## FeAs2O4 (P42/mbc)
r²SCAN+U results
maximum local moment m_max: 3.44 μB
magnetisation μ0M: 0.00 T
min(E_non-FM) − EFM: -34 meV per magnetic atom

## Ba4Zr4Al14Te (barium zirconium aluminum telluride) (P4/mmm, tetragonal)
r2SCAN results
remark: the magnetic order is undecided
maximum local moment m_max: 0.10 μB
magnetisation μ0M: 0.01 T
absolute spin polarisation at the Fermi level: 11 %

## Fe6GeSb3 (R3m)
r2SCAN results
maximum local moment m_max: 2.67 μB
magnetisation μ0M: 1.08 T
absolute spin polarisation at the Fermi level: 61 %
min(E_non-FM) − EFM: 11 meV per magnetic atom

## MgCoFeO4 (Imma)
r2SCAN results
maximum local moment m_max: 3.61 μB
magnetisation μ0M: 0.00 T
min(E_non-FM) − EFM: -36 meV per magnetic atom

## CuV2O6 (copper vanadium oxide) (P2_1/c, monoclinic)
HSE06 results
remark: the magnetic order is undecided
maximum local moment m_max: 0.76 μB
magnetisation μ0M: 0.10 T
min(E_non-FM) − EFM: 0.0 meV per magnetic atom
measured: CuV2O6 (triclinic, P-1): ordered moment 0.7 μB (for Cu, 0 K, powder neutron diffraction with NMR extrapolation)

## Ni10Co5O16 (nickel cobalt oxide) (C2, monoclinic)
r²SCAN+U results
maximum local moment m_max: 2.67 μB
magnetisation μ0M: 0.12 T
min(E_non-FM) − EFM: -122 meV per magnetic atom

## La2Ti2Sn2C (lanthanum titanium tin carbide) (I4/mmm, tetragonal)
r2SCAN results
maximum local moment m_max: 0.44 μB
magnetisation μ0M: 0.14 T
absolute spin polarisation at the Fermi level: 92 %
min(E_non-FM) − EFM: 21 meV per magnetic atom

## TlNi2S2 (thallium nickel sulfide) (I4/mmm, tetragonal)
r2SCAN results
maximum local moment m_max: 0.57 μB
magnetisation μ0M: 0.00 T
absolute spin polarisation at the Fermi level: 0.00 %
min(E_non-FM) − EFM: -9 meV per magnetic atom

## intermetallic ScIr6Cu (Fm-3m, cubic)
r2SCAN results
remark: the magnetic order is undecided
maximum local moment m_max: 0.22 μB
magnetisation μ0M: 0.16 T
absolute spin polarisation at the Fermi level: 40 %
min(E_non-FM) − EFM: 2.7 meV per magnetic atom

## LiY7Ir16O48 (lithium yttrium iridium oxide) (P31m, trigonal)
r2SCAN results
remark: the magnetic order is undecided
maximum local moment m_max: 0.69 μB
magnetisation μ0M: 0.03 T
min(E_non-FM) − EFM: -7 meV per magnetic atom

## Nb15MnC16 (niobium manganese carbide) (Im-3m, cubic)
PBEsol results
maximum local moment m_max: 2.27 μB
magnetisation μ0M: 0.00 T
absolute spin polarisation at the Fermi level: 0.00 %
min(E_non-FM) − EFM: -34 meV per magnetic atom

## GaTi3O8 (gallium titanium oxide) (Immm, orthorhombic)
r2SCAN results
maximum local moment m_max: 0.35 μB
magnetisation μ0M: 0.00 T
absolute spin polarisation at the Fermi level: 0.00 %
min(E_non-FM) − EFM: -11 meV per magnetic atom

## LiNi6I12Br (R-3)
r²SCAN+rVV10 results
maximum local moment m_max: 1.36 μB
magnetisation μ0M: 0.00 T
min(E_non-FM) − EFM: -111 meV per magnetic atom

## Ca3Cu12NiO16 (calcium copper nickel oxide) (Fmm2, orthorhombic)
r2SCAN results
maximum local moment m_max: 0.54 μB
magnetisation μ0M: 0.00 T

## ScTiSi (scandium titanium silicide) (P4/nmm, tetragonal)
r2SCAN results
remark: the magnetic order is undecided
maximum local moment m_max: 0.61 μB
magnetisation μ0M: 0.11 T
absolute spin polarisation at the Fermi level: 39 %
min(E_non-FM) − EFM: 0.8 meV per magnetic atom

## BaSc2Zr2C3 (barium scandium zirconium carbide) (P2_1/m, monoclinic)
r2SCAN results
maximum local moment m_max: 0.12 μB
magnetisation μ0M: 0.00 T
absolute spin polarisation at the Fermi level: 0.00 %

## MgNi8Pt19Ag6Au2 (P-3m1)
r2SCAN results
remark: the magnetic order is undecided
maximum local moment m_max: 1.15 μB
magnetisation μ0M: 0.00 T
absolute spin polarisation at the Fermi level: 0.00 %
min(E_non-FM) − EFM: -2 meV per magnetic atom

## MnIr4 (P21/c)
r2SCAN results
maximum local moment m_max: 3.57 μB
magnetisation μ0M: 0.00 T
absolute spin polarisation at the Fermi level: 0.00 %
min(E_non-FM) − EFM: -81 meV per magnetic atom

## MgIr2O6 (P321)
r2SCAN results
maximum local moment m_max: 0.53 μB
magnetisation μ0M: 0.00 T
absolute spin polarisation at the Fermi level: 0.00 %
min(E_non-FM) − EFM: -14 meV per magnetic atom

## CuNb2O6 (copper niobium oxide) (I222, orthorhombic)
r²SCAN+U results
maximum local moment m_max: 0.70 μB
magnetisation μ0M: 0.00 T
min(E_non-FM) − EFM: -4 meV per magnetic atom

## CsTiCl3 (cesium titanium chloride) (Pm-3m, cubic)
r²SCAN+U results
maximum local moment m_max: 1.59 μB
magnetisation μ0M: 0.00 T
min(E_non-FM) − EFM: -11 meV per magnetic atom

## HfVO4 (hafnium vanadium oxide) (Cmmm, orthorhombic)
r2SCAN results
maximum local moment m_max: 0.82 μB
magnetisation μ0M: 0.00 T
min(E_non-FM) − EFM: -1 meV per magnetic atom

## Mn3SnGe2 (manganese tin germanide) (P6/mmm, hexagonal)
r2SCAN results
maximum local moment m_max: 3.24 μB
magnetisation μ0M: 0.00 T
absolute spin polarisation at the Fermi level: 0.00 %
min(E_non-FM) − EFM: -17 meV per magnetic atom

## intermetallic V4Mn3Cu (Pmma, orthorhombic)
r2SCAN results
remark: the magnetic order is undecided
maximum local moment m_max: 2.52 μB
magnetisation μ0M: 0.00 T
absolute spin polarisation at the Fermi level: 0.00 %

## FeRhIrGe (I-4m2)
r2SCAN results
maximum local moment m_max: 3.33 μB
magnetisation μ0M: 0.87 T
absolute spin polarisation at the Fermi level: 2 %

## La47ScNi15N (lanthanum scandium nickel nitride) (Cm, monoclinic)
r2SCAN results
remark: the magnetic order is undecided
maximum local moment m_max: 0.07 μB
magnetisation μ0M: 0.01 T
absolute spin polarisation at the Fermi level: 3 %

## Mn4Al5Si3 (manganese aluminum silicide) (Cm, monoclinic)
r2SCAN results
maximum local moment m_max: 0.89 μB
magnetisation μ0M: 0.00 T
absolute spin polarisation at the Fermi level: 0.00 %
min(E_non-FM) − EFM: -23 meV per magnetic atom

## SbCNS3F6 (P-1, triclinic)
r²SCAN+rVV10 results
remark: the magnetic order is undecided
maximum local moment m_max: 0.20 μB
magnetisation μ0M: 0.06 T

## Ag8Hg3HfSn3TcTe8Se8 (C2)
r²SCAN+rVV10 results
maximum local moment m_max: 3.10 μB
magnetisation μ0M: 0.00 T
min(E_non-FM) − EFM: -70 meV per magnetic atom

## NdNiB (neodymium nickel boride) (P4/nmm, tetragonal)
r²SCAN+rVV10 results
remark: 4f moments left out; the magnetic order is undecided
maximum local moment m_max: 0.24 μB
magnetisation μ0M: 0.00 T
absolute spin polarisation at the Fermi level: 0.00 %
min(E_non-FM) − EFM: -1 meV per magnetic atom

## CoNb4S9 (cobalt niobium sulfide) (Cm, monoclinic)
r²SCAN+rVV10 results
maximum local moment m_max: 1.43 μB
magnetisation μ0M: 0.00 T
absolute spin polarisation at the Fermi level: 0.00 %
min(E_non-FM) − EFM: -5 meV per magnetic atom

## lithiated spinel LiVO2
r2SCAN results
remark: the magnetic order is undecided
maximum local moment m_max: 1.40 μB
magnetisation μ0M: 0.00 T